First-principles data

[optB88-vdW+SOC] MnPtCaSi2 (I-4m2): net magnetization = 0.47 μ_B/atom
[DFT-HSE06] IrMnSrAs2 (F222) (remark: doubtful: it relaxed to a cell whose proportions differ from the given one's by over 8%): net magnetization = 0.00 μ_B/atom
[DFT-PBEsol] Cd3Ti4 (P6/mmm): net magnetization = 0.12 μ_B/atom
[DFT-PBEsol] Ni3Pt5Ir (P31m): net magnetization = 0.36 μ_B/atom
[DFT-PBEsol] ScFe2WN (P4/mmm): net magnetization = 0.00 μ_B/atom
[DFT-HSE06] ZnFe3C (Pm-3m): net magnetization = 1.70 μ_B/atom
[HISS] Ni2CoIn3 (Cmmm), on the lattice of Ni2AuIn3: net magnetization = 0.36 μ_B/atom
[r2SCAN+SOC] L10 PtCo, uniaxially strained by +1.2% along [110]: net magnetization = 1.20 μ_B/atom; vs experimental value: unstrained PtCo (P4/mmm): net moment = 1.2 μB/atom
[WC] AlCo2FeC (P4/mmm), (100)-plane biaxial strain: -1%: net magnetization = 0.21 μ_B/atom
[DFT-PBEsol] InMnAgS3 (P1), (001)-plane biaxial strain: +2%: net magnetization = 0.00 μ_B/atom
[DFT (LDA)] rhombohedral BiFeO3 (R3c), +1% biaxial strain in the (10-10) plane: net magnetization = 0.00 μ_B/atom; vs experimental value: BiFeO3 (perovskite): saturation moment per atom = 0.01 μB (in a saturating field, 5 K, weak ferromagnetism of canted antiferromagnet, epitaxial film, SQUID magnetometry)
[BLYP] AlPt2V (Fm-3m): net magnetization = 0.50 μ_B/atom
[DFT-HSE06] CuSrLiF6 (P312), uniaxially strained by +1.5% along [1-100]: net magnetization = 0.22 μ_B/atom
[DFT-HSE06] ilmenite-type NiMnO3: net magnetization = 0.20 μ_B/atom; vs experimental value: saturation moment per atom = 0.152 μB (0 K)
[PBEsol+SOC] CoNiCu4 (P4/mmm): net magnetization = 0.27 μ_B/atom
[TM] Co4IrTa (F-43m): net magnetization = 1.01 μ_B/atom
[MS0] NiCoIr2 (C2/m): net magnetization = 0.67 μ_B/atom
[vdW-DF2] IrLi3O4 (Cmmm) (remark: not the ground state): net magnetization = 0.23 μ_B/atom
[DFT-HSE06] Eu2O2Se (P-3m1): net magnetization = 2.40 μ_B/atom
[LDA+SOC] monoclinic wolframite-type WCuO4, (010)-plane biaxial strain: +3% (remark: not the ground state): net magnetization = 0.14 μ_B/atom
[DFT-HSE06] Ir2MnGa (P4/mmm): net magnetization = 1.12 μ_B/atom
[SCAN] VFe3 (Pm-3m), +1% uniaxial strain along [111] (remark: doubtful): net magnetization = 1.19 μ_B/atom
[r2SCAN+rVV10] AlMn3V2 (Cmmm), uniaxially strained by +1.6% along [100] (remark: doubtful): net magnetization = 0.68 μ_B/atom
[DFT-HSE06] VAgBaLiSe4 (I-4): net magnetization = 0.12 μ_B/atom
[MS2] Mn2STe (Pmn21), under 1.5 GPa pressure: net magnetization = 2.50 μ_B/atom
[DFT-r2SCAN] Ga4Co3Fe (P4/mmm) (remark: doubtful): net magnetization = 0.39 μ_B/atom
[AM05] Ni2PtMn (I-4m2): net magnetization = 1.03 μ_B/atom
[DFT-r2SCAN] MnCu4In (F-43m), +2% uniaxial strain along [110]: net magnetization = 0.70 μ_B/atom
[DFT (LDA)] NiCr4AgS8 (F-43m): net magnetization = 0.64 μ_B/atom
[PBEsol+SOC] CoPd7 (Fm-3m) (remark: doubtful): net magnetization = 0.49 μ_B/atom
[r2SCAN+D4] CuC4N2H4Cl2 (C2/m), under 3 GPa pressure: net magnetization = 0.08 μ_B/atom
[AM05+U] Mn2Fr2BrCl5 (Amm2) (remark: not the ground state): net magnetization = 1.00 μ_B/atom